First-principles data

1. YFBr2 in Immm, sheet, 3 layers: HSE06+D3 calculated minimum vertical band gap 5.116 eV
2. InGa3Se3S in Pm, sheet, 1 layer: HSE06+D3 calculated minimum vertical band gap 2.845 eV
3. (0 1 0)-oriented ordered In0.75Ga0.25P0.25Sb0.75 surface in Cm, 8.8 Å thick film: DFT-r2SCAN calculated minimum vertical band gap 1.245 eV
4. CuC3NH4I in P-1: HSE06+D3 calculated minimum vertical band gap 2.522 eV
5. (1 0 0)-oriented Fr2Na3Br5 surface in C2/m, 13.2 Å thick film: DFT-PBEsol calculated minimum vertical band gap 3.622 eV
6. (0 1 0)-oriented ordered Cd0.2Zn0.8Se0.6Te0.4 surface in Imm2, 6.3 Å thick film: DFT-PBEsol calculated minimum vertical band gap 1.195 eV
7. (1 1 0)-oriented Ba2V2O7 surface in C2/m, 6.2 Å thick film: GW (G0W0 from r2SCAN) (remark: doubtful) calculated minimum vertical band gap 6.621 eV [lab value: bulk Ba2V2O7 (P-1): band gap = 3.09 eV (powder, UV-visible absorption edge)]
8. BaCF in C2/m, (010) surface, 6.5 Å film: DFT-r2SCAN calculated minimum vertical band gap 3.390 eV
9. Cd2SnGeAs4 in I-4, (100) surface, 15.1 Å film: DFT-HSE06 calculated minimum vertical band gap 1.124 eV
10. (1 1 0)-oriented Rb2PtH6 surface in Fm-3m, 6.0 Å thick film: sX-LDA calculated minimum vertical band gap 4.561 eV
11. (1 1 0)-oriented CaZnTeO5 surface in C2/c, 10.1 Å thick film: DFT-HSE06 calculated minimum vertical band gap 3.970 eV
12. (11-20)-oriented Ca2BiSb surface in R3m, 7.3 Å thick film: MS-B86bl (remark: doubtful: the gap is so narrow that the bands may be crossed or inverted) calculated minimum vertical band gap 0.322 eV